At the PBEsol level, Ni substituting for Co in Fe2Co [P-6m2] (12.5% Ni) (remark: doubtful: the cells may be in different spin or electronic states, so their differences needn't come from the stated change) shows a lattice constant a of 2.439 Å, a lattice constant c of 11.70 Å, a mean distance from the doped site to its 12 nearest neighbours of 2.440 Å and a change in volume per atom of 2.154 %.
According to r2SCAN, the strontium silver copper germanide SrAgCuGe2 [I-4m2] has a lattice constant a of 4.376 Å and a lattice constant c of 10.46 Å.
According to r2SCAN, intermetallic RhCoZnAl [F-43m] has a lattice constant a of 5.826 Å, a density of 8.537 g/cm³, a mean distance to the nearest neighbour of 2.523 Å and a shortest distance between two atoms of 2.523 Å.
At the r2SCAN level, chalcopyrite CdGeP2 [I-42d] shows a lattice constant a of 5.764 Å and a lattice constant c of 10.82 Å. When it is measured, a = 5.741, c = 10.775 Å.